HSE predicts that Be2F5Rb in C2 (+6.75% shear, axes [001] and [010]) has a calculated VBM–CBM gap of 9.3 eV. r²SCAN gives IrPdTi6 in I4/mmm a calculated VBM–CBM gap of 0.0 eV. vdW-DF3-opt2 predicts that GeO8SiSr4 in F222 has a calculated VBM–CBM gap of 3.6 eV. MS-B86bl predicts that BiLu2O6Sb in R3 ((0001) in-plane biaxial strain of -1%) has a calculated VBM–CBM gap of 3.4 eV. PBEsol+DMFT predicts that AlNiPtTi in F-43m has a calculated VBM–CBM gap of 0.0 eV. PBEsol+SOC gives BiCrO3 in R-3c (remark: not the ground state) a calculated VBM–CBM gap of 0.2 eV. Experimentally, BiCrO3 (C2/c) has a band gap of 2.7 eV (approximate value). GGA-PBEsol gives Ag2Br3Cl3Na4 in Amm2 a calculated VBM–CBM gap of 1.7 eV. HSE gives GaS in Pnnm (+2% uniaxial strain along [100]) a calculated VBM–CBM gap of 2.5 eV. In the lab, unstrained GaS (beta polytype, hexagonal, P63/mmc) shows a band gap of 2.59 eV (77 K). r²SCAN predicts that O3Te in Pnna has a calculated VBM–CBM gap of 2.2 eV. When O3Te (VF3-type rhombohedral (phase I, beta-O3Te), R-3c) is measured, the band gap is 3.25 eV (powder). TASK gives Cd2S4TeZn3 in R3m a calculated VBM–CBM gap of 0.9 eV. PBEsol+D3 predicts that AsGaNa in C2/m (+3.38% shear, axes [001] and [010]) has a calculated VBM–CBM gap of 0.2 eV. HSE gives CaFe2Al3 in P4/mmm (on the lattice of CaRu2Al3) a calculated VBM–CBM gap of 0.0 eV.